Task: estimate the HISS result for Ti3Ir2AuGa2Al [Amm2].
Answer: volume per atom 15.2 Å3/atom

Task: estimate the rVV10 result for ScNi₄Au [#216].
Answer: volume per atom 13.3 Å3/atom

Task: estimate the PET-OMAD-S (machine-learned potential) result for K2NiF4-type Ba₂SnO₄ (uniaxially strained by -0.5% along [001]).
Answer: volume per atom 16.2 Å3/atom
Experiment gives unstrained Ba2SnO4 (I4/mmm) a volume of 16.17 Å³/atom (diffraction).

Task: estimate the r2SCAN result for ScAgSe2 [C2/m].
Answer: volume per atom 21.8 Å3/atom

Q: What does HSE06 give for TiWP2 [P-3m1]?
A: The volume per atom is 14.4 Å3/atom.

Task: estimate the rMS-RPBEl result for Ta3N [P-6m2].
Answer: volume per atom 14.7 Å3/atom

Q: What does PET-OMat-S (machine-learned potential) give for Cs2Al2As2S [C2/m] (at 4 GPa)?
A: The volume per atom is 27.0 Å3/atom.

Q: What does LDA give for SnCl2 [C2/m] (-1.2% biaxial strain in the (100) plane)?
A: The volume per atom is 25.0 Å3/atom.
In experiments on unstrained SnCl2 (Pnma), the volume is 26.49 Å³/atom (diffraction).

Q: What does SevenNet-0 (machine-learned potential) give for PdZn₂ [#164]?
A: The volume per atom is 15.1 Å3/atom.

Q: What does HSE12s give for NbZrCGe [#187]?
A: The volume per atom is 15.1 Å3/atom.

Task: estimate the LDA result for CBrN [#59] (pressurized to 8 GPa).
Answer: volume per atom 14.5 Å3/atom

Q: What does HSE03 give for Mn7Al2 [P-3m1] (remark: doubtful)?
A: The volume per atom is 16.6 Å3/atom.

Q: What does r2SCAN give for BaZn [#166]?
A: The volume per atom is 40.4 Å3/atom.

Task: estimate the WC result for HfFe4Pd [F-43m].
Answer: volume per atom 12.9 Å3/atom

Q: What does PBEsol give for ordered LiIn₀.₅Al₀.₅Te₂ [#82]?
A: The volume per atom is 30.9 Å3/atom.

Task: estimate the r2SCAN+D4 result for Al3P2N [P-4m2].
Answer: volume per atom 16.3 Å3/atom

Task: estimate the HSE03 result for ZrNb₃C₃ [#160] (pressurized to 4.5 GPa).
Answer: volume per atom 12.6 Å3/atom

Task: estimate the PET-OMat-S (machine-learned potential) result for InGa₂BSb₃P [#8] (biaxially strained by +1% in the (010) plane).
Answer: volume per atom 26.4 Å3/atom

Task: estimate the r2SCAN result for AuZn [#141].
Answer: volume per atom 15.6 Å3/atom
Measurements on AuZn (Pm-3m) find a volume of 15.48 Å³/atom (diffraction).

Task: estimate the LDA result for BaSrAsI [#160] (biaxially strained by -1.6% in the (112̄0) plane).
Answer: volume per atom 35.2 Å3/atom

Q: What does TPSS give for ZrSb2 [P4/nmm]?
A: The volume per atom is 24.4 Å3/atom.
In experiments on ZrSb2 (Pnnm), the volume is 24.13 Å³/atom (diffraction).

Task: estimate the PBEsol result for NaCaLaBr₆ [#143].
Answer: volume per atom 27.1 Å3/atom

Q: What does PBEsol give for ZrIrAuAl [#216]?
A: The volume per atom is 16.7 Å3/atom.

Task: estimate the LDA result for LaSbO₄ [#88].
Answer: volume per atom 13.7 Å3/atom

Q: What does PBEsol give for Mg₂SiO₄ [#36] (pressurized to 5 GPa)?
A: The volume per atom is 8.5 Å3/atom.
As measured, Mg2SiO4 (Pnma) at ambient pressure has a volume of 10.36 Å³/atom (295 K, diffraction).

Q: What does HSE03 give for Sr5CaAg4Hg2 [C2/m]?
A: The volume per atom is 30.7 Å3/atom.

Q: What does optB86b-vdW give for A15 Nb₃Sb?
A: The volume per atom is 18.3 Å3/atom.
When it is measured, the volume is 18.24 Å³/atom (diffraction).

Q: What does r2SCAN+D3(BJ)-ATM+SOC give for Mg₄PtCu [#97]?
A: The volume per atom is 17.8 Å3/atom.

Q: What does HSE06 give for Al₃BN₂P₂ [#115] (biaxially strained by +0.8% in the (001) plane)?
A: The volume per atom is 12.9 Å3/atom.

Q: What does optB88-vdW give for Cs2NaTaSe4 [I-42m]?
A: The volume per atom is 35.4 Å3/atom.

Q: What does r2SCAN+SOC give for MgPtCu₂ [#123]?
A: The volume per atom is 13.5 Å3/atom.

Q: What does r2SCAN give for Zr₆CuAg [#200]?
A: The volume per atom is 20.7 Å3/atom.